Task: estimate the HSE06 hybrid DFT result for MoYbRa2O6 in R-3m, #166.
Answer: calculated direct gap E_g^dir 0.40 eV

Task: estimate the r2SCAN meta-GGA result for PuNpSc2O8 in Cmmm, #65.
Answer: electron DOS effective mass 7.9 m_0, effective conduction band density of states (300 K) 5.5e+20 cm^-3, energy difference from the first conduction band to the next with the same spin 0.08 eV, separation between the spin-up and spin-down conduction band minima 0.33 eV, hole effective mass 5.2 m_0 and effective hole mass for density of states calculations 7.0 m_0

Task: estimate the r2SCAN meta-GGA result for V5Ge3 in I4/mcm (remark: metallic, and in good metals electrons carry most of the heat).
Answer: B/G ratio 1.26, P-wave velocity V_P 6.45 km s⁻¹, shear sound velocity 4.00 km s⁻¹, average speed of sound 4.41 km s⁻¹, Debye temperature θ_D 547 K and κ_ph,min 1.4 W m⁻¹ K⁻¹

When V2O5 (Pmmn) is measured, the smallest direct gap is 2.3 eV (powder, diffuse reflectance) and the optical gap is 2.35 eV (layered bulk V2O5, optical measurement from earlier literature).
Q: What does HSE06 hybrid DFT give for α-V2O5 in Pmmn, #59?
A: The calculated direct gap E_g^dir is 3.63 eV and the calculated E_g^SOC is 3.26 eV.